Simulation summary

Compound	Symmetry	System	measured	Functional	Remark	Result
SiGe₇	P4̄m2	-	-	HSE06	-	calculated band gap 0.82 eV
Cu (copper)	-	+0.5% biaxial strain in the (110) plane	unstrained Cu (Fm-3m): volume 11.81 Å³/atom (diffraction)	GFN1-xTB (tight binding)	-	volume 14.0 Å³ per atom
Ga4N3P	P3m1	-	-	GFN1-xTB (tight binding)	without LO-TO splitting	top optical phonon 464 cm⁻¹
TlAlPAs	P3m1	-	-	LDA	-	volume 24.4 Å³ per atom
In₂GaAlSb₄	Pm	-	-	r2SCAN	-	energy of formation -0.22 eV per atom
KNaTe	P6̄2m	-	KNaTe (Pnma): volume 33.78 Å³/atom (diffraction)	PBE0-1/3+SOC	-	volume 34.0 Å³ per atom
BaSr₃Ni₄Si₄	I4mm	at 3 GPa	-	r2SCAN	-	change in volume -15.26 %
CoAuSn₂	P3̄m1	-	-	MACE-MPA-0 (machine-learned potential)	-	energy of formation -0.13 eV per atom
TaW2MoSi8	Cmmm	-	-	HISS	-	volume 13.4 Å³ per atom
MgHf₂Zn	P4mm	-	-	WC	-	energy of formation -0.09 eV per atom
TiVMoCu	F4̄3m	-	-	SG4	-	elastic Debye temperature 379.6 K
Hg7Se5Te2	R3m	-	-	HSEsol	-	calculated band gap 0.00 eV
HfPtPdCu	I4̄m2	-	-	r2SCAN	-	lattice constant a 3.986 Å; lattice constant c 7.731 Å; density 14.69 g/cm³; mean distance to the nearest neighbour 2.776 Å
Hf2S	P63/mmc	+2.4% biaxial strain in the (10-10) plane	-	PBEsol	without LO-TO splitting	top optical phonon 300 cm⁻¹
NbPd₂	Fmmm	-	-	PBEsol+DMFT	-	calculated band gap 0.00 eV
K2SnCl2I4	C2/m	-	-	r2SCAN+D3(BJ)-ATM	-	volume 36.6 Å³ per atom
ScRhNiCu	F4̄3m	-	-	PET-OMat-S (machine-learned potential)	-	volume 14.1 Å³ per atom
In₇AsSb₆	R3m	-	-	PBEsol	-	elastic constant C33 81.64 GPa; elastic constant C44 18.72 GPa; Poisson's ratio (Hill average) 0.295; Vickers hardness (empirical estimate) 3.168 GPa; longitudinal speed of sound in a polycrystal 3.570 km/s; transverse speed of sound in a polycrystal 1.924 km/s
CaZn₂SO₆	R3̄	-	-	r2SCAN+D3(BJ)	-	lowest optical phonon at the zone centre (negative if imaginary) 121.3 cm⁻¹; mean electronic relative permittivity 3.458; long-wavelength refractive index (mean over directions) 1.860; birefringence (extraordinary less ordinary index) -0.148
CaPd2Sn	R-3m	+4.5% uniaxial strain along [1-100]	-	PET-OMat-S (machine-learned potential)	-	lowest optical phonon at the zone centre (negative if imaginary) 67.03 cm⁻¹
Pd5Zn	Cmmm	-	-	HSE06	-	lowest optical phonon at the zone centre (negative if imaginary) 109.1 cm⁻¹
PtCu₂Al	F4̄3m	-	-	SevenNet-0 (machine-learned potential)	-	elastic constant C11 150.8 GPa; elastic constant C12 172.6 GPa; elastic constant C44 58.52 GPa
AsP₃O₄F₄	P1	-	-	rVV10	-	lowest optical phonon at the zone centre (negative if imaginary) 57.87 cm⁻¹
Sc₃GaN₄	Pmmm	+2.4% biaxial strain in the (010) plane, other dimensions held	-	PBEsol0	-	calculated band gap 2.20 eV
ZrSi₃CGe₃	R3m	-	-	MACE-MPA-0 (machine-learned potential)	without LO-TO splitting	top optical phonon 479 cm⁻¹
RbKAuSb	P21/m	on the lattice of RbKAuAs	-	DD-RSH-CAM	-	calculated band gap 1.86 eV
AgAlTe₂O₈	C2/m	-	-	r2SCAN	without LO-TO splitting	top optical phonon 871 cm⁻¹
Hg3ZnSe4	R3m	+2% biaxial strain in the (11-20) plane, other dimensions held	-	PBEsol	-	energy relative to the unstrained cell 7.926 meV/atom; mean in-plane stress, positive in tension 2.243 GPa
cubic BaTiO3	Pm-3m	-	-	rigid-ion Morse (force field)	-	highest zone-centre vibration of the computed cell 771.8 cm⁻¹
CdI2-type tin diselenide	-	+4.5% shear strain between [11-20] and [1-100]	-	HSE06+D3	without LO-TO splitting	top optical phonon 260 cm⁻¹
MoMnFeAl	P4mm	+1.2% biaxial strain in the (100) plane	-	MACE-MPA-0 (machine-learned potential)	-	energy relative to the unstrained cell 2.932 meV/atom; mean in-plane stress, positive in tension 3.049 GPa
Ba₂Sn₃O₈	C2/m	-	-	HISS	-	mean electron mass 0.38 electron masses